Simulation summary

Cu2 Mg1 S2 Si1 Te2 (Fmm2) was studied in r²SCAN, where its volume equals 22.7 Å³ per atom.
Silicon incorporated on the aluminum sublattice in L12 TiAl₃ (Pm-3m) (1 in 48) was studied in PET-OMAD-S (machine-learned potential), where its substitution energy equals 0.14 eV.
Within optB88-vdW, a thin film exposing the (001) face of Ba1 In6 Ir4 (about 10 Å thick (on the ordered crystal's own axes)) is found to have a work function of 4.24 eV.
Within GGA-PBEsol, B4 Fe3 Pt1 (Imm2) is found to have a volume of 8.5 Å³ per atom.
Fe1 Mg6 O8 V1 (P4/mmm) was studied in r²SCAN (remark: doubtful: the run may have ended in a false, metastable or unconverged electronic or spin state), where its density of states within about 0.4 eV of the Fermi level equals 0.231 states/eV per atom, its spin polarisation near the Fermi level equals -17.70 % and its largest spin moment on one atom equals 3.450 μB.
Within HSE, neutral interstitial argon in As1 In3 Se4 Zn1 (P1) (36-atom cell) is found to have a calculated widest gap near the Fermi level of 1.584 eV and a calculated gap between filled and empty levels of 1.584 eV.
As1 Au1 Te1 (Cm) was studied in HSE (remark: doubtful: it includes the strain energy of another functional's geometry), where its formation energy equals 0.01 eV per atom.
rhombohedral BiFeO₃ was studied in PBEsol+U, where its calculated widest gap near the Fermi level equals 2.280 eV and its calculated gap between filled and empty levels equals 2.280 eV.
Within GGA-PBEsol, the (110) In3 Sc2 surface (P4/m) (10.0 Å film) is found to have a density of states within about 0.2 eV of the Fermi level of 0.844 states/eV per atom.
A neutral silver interstitial in Ag1 Au4 (I4/mmm) (25-atom cell) was studied in r²SCAN, where its density of states within about 0.4 eV of the Fermi level equals 0.246 states/eV per atom.
Within HSE, the (10-10) surface of Ni7Cu2 (P-62m) (11.7 Å film) is found to have a magnetic moment of 0.66 μB per atom.
An atomically thin sheet of F6 Ni1 Sn2 (P-3) (2 layers) was studied in PBEsol+DMFT, where its largest lasting moment of a d shell in the paramagnet equals 1.931 μB and its largest instantaneous moment of a d shell equals 1.949 μB.
Within HSE03, antimony incorporated on the germanium sublattice in Ge1 H3 K1 (P2₁/m) (1 in 6) is found to have a calculated widest gap near the Fermi level of 1.688 eV, a calculated gap between filled and empty levels of 0.640 eV, a net spin moment of the cell of 1 μB and a largest spin moment on one atom of 0.195 μB.
Within r2SCAN+D3(BJ), an atomically thin sheet of Cd1 I2 (R-3m) (3 layers) is found to have a cleavage energy of 0.20 J/m².
Within BEEF-vdW, silicon incorporated on the carbon sublattice in Al1 C2 Nb4 Sn1 (P-6m2) (1 in 8) is found to have a density of states within about 0.4 eV of the Fermi level of 0.507 states/eV per atom.
Within WC, Ba3 La1 O9 Ru2 (P6₃/mmc) is found to have a largest spin moment on one atom of 0.934 μB. When Ba3 La1 O9 Ru2 (P63/mmc) is measured, the ordered moment is 1.4 μB (6-layer polytype, for Ru, 1.6 K, neutron powder diffraction).
Barium incorporated on the strontium sublattice in monazite-type SrSeO₄ (1 in 4) was studied in r²SCAN, where its calculated widest gap near the Fermi level equals 4.669 eV and its calculated gap between filled and empty levels equals 4.669 eV.
the (010) As1 Pd2 Te1 surface (P2₁/c) (6.4 Å film) was studied in HSE (remark: doubtful: it includes the strain energy of another functional's geometry), where its surface energy equals 0.62 J/m².
Within HSE, a neutral gallium vacancy defect in Ga1 In3 S3 Se3 (R3) (40-atom cell, from the pure elements) (remark: doubtful: it includes the strain energy of another functional's geometry) is found to have a formation energy of 4.65 eV.
Within HSE, tin incorporated on the indium sublattice in Au5 In1 Mn1 (P4/mmm) (1 in 4) is found to have a density of states within about 0.4 eV of the Fermi level of 0.295 states/eV per atom, a spin polarisation near the Fermi level of -10.07 %, a net spin moment of the cell of 19.22 μB and a largest spin moment on one atom of 4.623 μB.
the (110) Mg1 Pd2 Sc3 surface (P4/mmm) (11.9 Å film) was studied in SCAN+rVV10, where its density of states within about 0.2 eV of the Fermi level equals 0.832 states/eV per atom.
The (010) surface of MgCd3SSe3 (Cm) (6.4 Å film) was studied in HSEsol, where its electron affinity equals 3.66 eV.
Within LDA, the (010) Fe1 P1 Re1 surface (Pnma) (5.6 Å film) is found to have a density of states within about 0.2 eV of the Fermi level of 1.020 states/eV per atom, a spin polarisation near the Fermi level of -10.80 % and a largest spin moment on one atom of 1.322 μB.
Within r2SCAN+rVV10, La1 Ni1 Pt1 Sc1 Zn4 (Amm2) is found to have a volume of 17.6 Å³ per atom.
F2 O6 P2 Te1 (P-3) was studied in r2SCAN+rVV10 (remark: doubtful: it includes the strain energy of another functional's geometry), where its formation energy equals -2.14 eV per atom.
Within PBE0, a neutral arsenic antisite on the aluminum site (next to 4 As) in Al2 As6 In5 Sb1 (Cm) (28-atom cell) is found to have a calculated widest gap near the Fermi level of 0.697 eV and a calculated gap between filled and empty levels of 0.697 eV.
Within LDA, a neutral Sn interstitial in Li2SnGeS4 (Cm) (32-atom cell, from the pure elements) (remark: doubtful: it includes the strain energy of another functional's geometry) is found to have a formation energy of 1.61 eV.
The (110) surface of pyrite-type GeN2 (Pa-3) (5.0 Å film) was studied in HSE, where its calculated band gap equals 0.00 eV.
A neutral ruthenium vacancy defect in Co1 Ga1 Ru1 V1 (P4mm) (32-atom cell) was studied in GGA-PBEsol, where its density of states within about 0.4 eV of the Fermi level equals 0.935 states/eV per atom, its spin polarisation near the Fermi level equals 7.26 %, its net spin moment of the cell equals 2.302 μB and its largest spin moment on one atom equals 0.435 μB.
Within HSE, silver incorporated on the strontium sublattice in O3 Sn1 Sr1 (R-3c) (25% Ag) (remark: doubtful: the cells may differ in a second way, such as a distortion that only some of them made, so their differences needn't come from the stated change) is found to have a calculated widest gap near the Fermi level of 1.744 eV, a calculated gap between filled and empty levels of 1.744 eV and a largest spin moment on one atom of 0.379 μB. When undoped O3 Sn1 Sr1 (Pnma) is measured, the optical gap is 4.1 eV (roughly, an indirect gap, at an unstated temperature).
Within r2SCAN+D3(BJ)-ATM, Cu substituting for Zn in ZnAl2O4 spinel (Fd-3m) (1 in 8) is found to have a net spin moment of the cell of 1 μB.
Within HSE, a neutral copper antisite on the ruthenium site in Cu3 Ru1 Zn4 (P4/mmm) (32-atom cell, from the pure elements) (remark: doubtful: it includes the strain energy of another functional's geometry) is found to have a formation energy of 0.09 eV.